Computed values

crystal  symmetry  theory  E_f [eV atom⁻¹]  experimental value
LiMgVO4  Cmcm  B3LYP  -2.8  -
tetragonal Sn2Rh  I4/mcm  r2SCAN0  -0.5  -
tetragonal BaTiO3  P4mm  PBE+D3  -3.2  formation enthalpy -1659.8 kJ/mol (298 K)
Cr3Si-type AlNb3  -  BEEF-vdW, with its ensemble's spread  -0.2  formation enthalpy -77 kJ/mol, or -0.2 eV/atom (powder, 298 K, Knudsen effusion vapour pressure)
tetragonal ZnSb2O6  P4_2/mnm  optB88-vdW  -1.6  -
B1 PrAs  -  OFR2  -1.7  formation enthalpy -73.4 kcal/mol (NaCl structure)
zinc-blende CdTe  F-43m  r2SCAN0  -0.7  formation enthalpy -92.5 kJ/mol, or -0.479 eV/atom (single crystal, 298 K)
tetragonal ThOS  P4/nmm  optB88-vdW  -3.3  -
Cu2Sb-type Mn2Sb  -  PET-OMATPES (a learned potential that was trained on r2SCAN), at its own relaxed structure and not DFT's  -0.2  formation enthalpy -7.8 kcal/mol (298 K)
orthorhombic CdTbCsSe3  Cmcm  vdW-DF-cx  -1.4  -
C15 Al2Sc  Fd-3m  SCAN  -0.5  formation enthalpy -141.6 kJ/mol (reaction calorimetry)
Sr3Cu2Sc2O5S2  I4/mmm  B3LYP  -2.7  -